Simulation summary

| formula | space group | case | expt. | theory | result |
|---|---|---|---|---|---|
| rhombohedral Li2ZrTeO6 | R3 | +0.8% biaxial strain in the (0001) plane | - | LDA+SOC | mean electron effective mass 0.81 electron masses |
| monoclinic In2GeSiO7 | Cm | - | - | DFT-PBEsol | formation energy -2.0 eV per atom |
| tetragonal zirconia | - | +0.8% uniaxial strain along [100] | - | DFT-PBEsol | energy relative to the unstrained cell 0.469 meV/atom; uniaxial stress, positive in tension 1.861 GPa |
| hexagonal scandium arsenide | P63/mmc | started as wurtzite | ScAs (Fm-3m): formation enthalpy -268 kJ/mol (298 K, thermochemical tables) | MACE-MPA-0 (machine-learned potential) | formation energy -1.2 eV per atom |
| monoclinic Cu2BiSbO4 | P21/m | - | - | PBE+D4 | volume 15 Å³ per atom |
| 2H-WSe2 | P63/mmc | +1.2% biaxial strain in the (0001) plane | unstrained WSe2 (P63/mmc): band gap 1.35 eV (295 K, optical absorption and photoresponse) | PBE0@PBE | computed band gap 1.9 eV |
| triclinic ordered Sn0.5Si0.25Ge0.25O2 | P1 | +1.6% biaxial strain in the (010) plane | - | DFT-PBEsol | energy relative to the unstrained cell 1.343 meV/atom; mean in-plane stress, positive in tension 0.752 GPa |
| rutile ZnF2 | P42/mnm | +1.6% uniaxial strain along [100] | - | mBJ | mean electron effective mass 0.58 electron masses |
| trigonal WSnSSe3 | P3m1 | - | - | PBE+D3(BJ) | volume 22 Å³ per atom |
| Pb2TiNbO6 | P4/mmm | on the lattice of Pb2TiVO6 | - | DFT (LDA) | mean distance to the nearest neighbour 2.061 Å; mean distance from the Nb site to its 6 nearest neighbours 1.931 Å |
| wurtzite cadmium telluride | P63mc | - | CdTe (phase not stated): bulk modulus 42.4 GPa (298 K, adiabatic, from measured elastic constants) | revPBE | bulk modulus 32 GPa |
| tetragonal LaNbSe4 | P-4m2 | - | - | DFT-PBEsol | volume 25 Å³ per atom |
| rhombohedral CoNi2WO6 | R3 | at 8 GPa | - | PBEsol+U | largest spin moment on one atom 2.627 μB |
| monoclinic Zr2TiPdSi4 | Pm | - | - | optB86b-vdW | density of states within about 0.2 eV of the Fermi level 0.406 states/eV per atom |
| cubic LiIn3 | Pm-3m | - | - | r²SCAN+D3(BJ)-ATM | density of states within about 0.2 eV of the Fermi level 0.371 states/eV per atom |
| rhombohedral TaCrC2 | R-3m | - | - | PET-OMat-S (machine-learned potential) | formation energy -0.2 eV per atom |
| WTaS2Se2 | P-6m2 | +3.38% shear strain between [11-20] and [0001] | - | PBE+D3(BJ) | mean distance to the nearest neighbour 2.500 Å; shortest distance from S to its first shell of neighbours 2.434 Å; longest distance from S to its first shell of neighbours 2.438 Å |
| tetragonal BaMnPAs | I4/mmm | - | - | DFT-PBEsol | volume 22 Å³ per atom |
| trigonal Co4Cu3 | P3m1 | - | - | DFT-PBEsol | volume 11 Å³ per atom |
| trigonal CdPbAsCl | P3m1 | at 4.5 GPa | - | rev-vdW-DF2 | density of states within about 0.2 eV of the Fermi level 0.193 states/eV per atom |
| orthorhombic ordered ZnS0.6Se0.4 | Imm2 | - | - | DFT-PBE | density 5.051 g/cm³; mean distance to the nearest neighbour 2.395 Å; lattice constant a 3.518 Å; lattice constant b 17.72 Å; lattice constant c 6.127 Å; mean distance from the Zn site to its 6 nearest neighbours 2.691 Å |
| rhombohedral Li2HfMoO6 | R3 | -1.5% uniaxial strain along [0001], other dimensions held | - | HSE06@PBE | computed band gap 4.4 eV |
| tetragonal Ni5Zn2Al3 | P4/mmm | +1% biaxial strain in the (100) plane | - | PET-OMAD-S (machine-learned potential) | volume 12 Å³ per atom |
| Sr2GaNbO6 | P4/mmm | +2.4% shear strain between [100] and [001] | - | DFT-PBE | energy relative to the unstrained cell 2.055 meV/atom; shear stress 2.110 GPa |
| trigonal ordered Ba0.5Sr0.5Mg2Sb2 | P-3m1 | - | - | HSE06@PBE | computed band gap 1.4 eV |
| orthorhombic RuCoCuAl3 | Amm2 | - | - | DFT-PBE | volume 13 Å³ per atom |
| orthorhombic bismuth tantalate | Cmc21 | - | - | MACE-MPA-0+D3(BJ) (machine-learned potential) | formation energy -2.5 eV per atom |
| PbSnCTe | R3m | +2% uniaxial strain along [11-20] | - | rev-vdW-DF2 | density of states within about 0.2 eV of the Fermi level 0.331 states/eV per atom; uniaxial stress, positive in tension 1.195 GPa |
| hexagonal ordered RuNiGe0.5Si0.5 | P-6m2 | - | - | TPSS | computed band gap 0.0 eV |
| AuNiIn | P63/mmc | - | - | DFT-PBEsol | lattice constant a 4.451 Å; lattice constant c 5.498 Å; density 13.04 g/cm³; mean distance to the nearest neighbour 2.629 Å |
| monoclinic ordered W0.5Mo0.5O2 | Cm | - | - | r²SCAN+rVV10 | hole mass (harmonic mean over directions) 0.486 m_e |
| rock-salt ZrN | Fm-3m | - | shear modulus 160 GPa, Young's modulus 500 GPa (cubic), C11 471 GPa (295 K, neutron scattering), C12 88 GPa (295 K, neutron scattering) | DFT-PBEsol | density of states within about 0.2 eV of the Fermi level 0.322 states/eV per atom; mean Fermi velocity 10.47 10⁵ m/s; shear modulus (Hill average) 161.0 GPa; Young's modulus (Hill average) 403.3 GPa; elastic constant C11 591.8 GPa; elastic constant C12 111.8 GPa |